* ordered Sn$_{0.0625}$Si$_{0.4375}$Ge$_{0.5}$ (space group P$\bar{4}$m2): PBE average volume per atom 22.9 Å3/atom
* Cu$_2$H$_2$OS (space group Pm), (001) in-plane biaxial strain of +1.6%: PBE distance from copper to the furthest atom in its first coordination sphere 2.364 Å, out-of-plane strain ε$_⊥$ for the (001) orientation -2.575 %
* Ti2SbP2 (space group P63/mmc): rev-vdW-DF2 (remark: doubtful) average DOS within approximately ±0.2 eV of the Fermi level 0.298 states/eV per atom
* monoclinic zirconia, (001) in-plane biaxial strain of -3%: BLYP calculated energy gap 4.02 eV; vs expt.: unstrained ZrO2 (monoclinic, P21/c): band gap 5.83 eV (direct)
* IrCu$_5$ (space group C2/m): r2SCAN (remark: doubtful: it includes the strain energy of another functional's geometry) heat of formation 0.05 eV per atom
* Sc$_6$NiTe$_2$ (space group P$\bar{6}$2m), -2.4% axial strain along [11$\bar{2}$0] at fixed cross-section: PBEsol average DOS within approximately ±0.2 eV of the Fermi level 1.206 states/eV per atom, strain energy 4.511 meV/atom, axial stress under uniaxial loading (tensile positive) -3.160 GPa
* LiHN$_2$O$_6$ (space group R32): PBE+D3(BJ) heat of formation 0.89 eV per atom
* Mn$_4$Ta$_2$O$_9$ (space group P$\bar{3}$c1): PBE+U lattice constant a 5.382 Å, unit-cell parameter c 14.52 Å; vs expt.: a = 5.331, c = 14.339 Å (powder, 295 K, X-ray diffraction)